crystal & space group & system & functional & remark & result & observed \\
\hline
monoclinic Ca₂Ti₂SnSiO₁₀ & C2, no. 5 & +2.25% biaxial (010) strain at constant perpendicular cell length & hybrid DFT (HSE06) & - & lowest optical phonon at the zone centre (negative if imaginary) -256.8 cm⁻¹ & - \\
trigonal Hg₂Zn₄SeTe₅ & P3m1, no. 156 & - & DFT (r2SCAN) & - & calculated band gap 0.22 eV & - \\
rhombohedral Cd₂Zn₂SeTe₃ & R3m, no. 160 & - & hybrid DFT (HSE06) & - & volume 30.6 Å³/atom & - \\
orthorhombic Hf₃WCN₃ & Amm2, no. 38 & - & hybrid DFT (HSE06) & - & energy of formation -1.18 eV/atom & - \\
rhombohedral NaAgF₆ & R3̄, no. 148 & - & DFT (r2SCAN) & without LO-TO splitting & top optical phonon 637 cm-1 & - \\
Cd2SnO4 & Pbam & -2.4% biaxial strain in the (100) plane & hybrid DFT (HSE06) & - & calculated band gap 2.18 eV & - \\
BaZnPt2O6 & Amm2 & - & DFT (r2SCAN) & - & energy of formation -1.20 eV/atom & - \\
cubic Ba₃SiO₅ & P4̄3m, no. 215 & - & hybrid DFT (HSE06) & - & calculated smallest direct gap 4.437 eV & - \\
NaLa2TaS6 & P21/c & - & DFT (r2SCAN) & - & calculated band gap 1.54 eV & - \\
cubic GaSbO₄ & F4̄3m, no. 216 & - & DFT (r2SCAN) & doubtful: two programs disagree under PBEsol; without LO-TO splitting & top optical phonon 1013 cm-1 & - \\
rhombohedral La₂Al₂Se & R3̄m, no. 166 & - & hybrid DFT (HSE06) & - & elastic constant C33 85.01 GPa; elastic constant C44 52.63 GPa; Poisson's ratio (Hill average) 0.215; longitudinal speed of sound in a polycrystal 4.984 km/s; transverse speed of sound in a polycrystal 3.002 km/s; elastic Debye temperature 330.9 K & - \\
monoclinic Ba₂SiS₄ & P2₁/m, no. 11 & - & TASK & - & calculated band gap 4.61 eV & - \\
monoclinic Ga₂S₃ & C2/m, no. 12 & - & HSE06+D3(BJ) & without LO-TO splitting & top optical phonon 428 cm-1 & Ga2S3 (Cc): highest zone-centre phonon 411 cm⁻¹ (powder, infrared spectroscopy) \\
trigonal Ge₂SiC & P3m1, no. 156 & - & DFT (PBEsol) & - & lattice constant a 3.498 Å; lattice constant c 12.04 Å; density 4.824 g/cm³; mean distance to the nearest neighbour 2.106 Å & - \\
monoclinic B₄N₂AsP & Pm, no. 6 & - & DFT (PBEsol) & - & energy of formation -0.20 eV/atom & - \\
triclinic ZnGa₂Se₂Te₂ & P1, no. 1 & - & DFT (PBEsol) & - & bulk modulus 38 GPa & - \\
InGa6P7 & Imm2 & +2.4% biaxial strain in the (001) plane, other dimensions held & DFT (PBEsol) & doubtful & mean electronic relative permittivity 11.31; long-wavelength refractive index (mean over directions) 3.363 & - \\
orthorhombic SrAl₂Se₄ & Cccm, no. 66 & - & HSE12 & - & calculated smallest direct gap 4.404 eV & - \\
Ba-I & - & - & DFT (PBEsol) & - & volume 58.0 Å³/atom & volume 63.44 Å³/atom (300 K, diffraction) \\
tetragonal ZrTi₂GeO₈ & I4̄, no. 82 & - & DFT (r2SCAN) & without LO-TO splitting & top optical phonon 786 cm-1 & - \\
Y3SbTe2 & P-3m1 & on the lattice of In3SbTe2 & SCAN & - & density of states within about 0.2 eV of the Fermi level 0.471 states/eV per atom & - \\
orthorhombic WPt & Pmma, no. 51 & - & DFT-LDA & doubtful: the average over energy may be far from the value at the Fermi level itself, and can even change the other way & density of states within about 0.2 eV of the Fermi level 0.642 states/eV per atom & - \\
A15 V₃Ge & Pm3̄n, no. 223 & - & PET-OMAD-S (machine-learned potential) & - & lowest optical phonon at the zone centre (negative if imaginary) 136.6 cm⁻¹ & - \\
YV2Ga2 & I4/mmm & at 10 GPa & DFT (r2SCAN) & - & calculated band gap 0.00 eV & - \\
orthorhombic YInO₃ & Pnma, no. 62 & - & DFT (PBEsol) & - & lowest optical phonon at the zone centre (negative if imaginary) 28.81 cm⁻¹; mean electronic relative permittivity 4.664; long-wavelength refractive index (mean over directions) 2.160 & - \\
TiVW & P3m1 & - & MACE-MPA-0 (machine-learned potential) & - & elastic constant C44 59.92 GPa; Poisson's ratio (Hill average) 0.370; longitudinal speed of sound in a polycrystal 4.873 km/s; transverse speed of sound in a polycrystal 2.216 km/s; elastic Debye temperature 300.0 K & - \\
Cs2SrH4 & I4/mmm & - & DFT (r2SCAN) & - & volume 26.2 Å³/atom & - \\
KAgCl2 & P-4m2 & - & PET-MAD-S 1.6 (machine-learned potential) & doubtful & energy of formation -1.40 eV/atom & - \\
cubic ZnN & F4̄3m, no. 216 & - & DFT (r2SCAN) & - & density of states within about 0.2 eV of the Fermi level 0.745 states/eV per atom; mean Fermi velocity 4.695 10⁵ m/s & - \\
monoclinic ordered Hg₀.₂₅Zn₀.₇₅S & Cm, no. 8 & at 1 GPa & hybrid DFT (HSE06) & - & longest distance from Hg to its first shell of neighbours 2.515 Å; change in volume -1.384 % & - \\
tetragonal Tl₂SrSnTe₄ & I4̄2m, no. 121 & - & DFT (r2SCAN) & - & calculated band gap 0.86 eV & - \\
monoclinic Ga₂AlInAs₃Sb & Cm, no. 8 & - & DFT (r2SCAN) & - & lowest optical phonon at the zone centre (negative if imaginary) 66.76 cm⁻¹ & - \\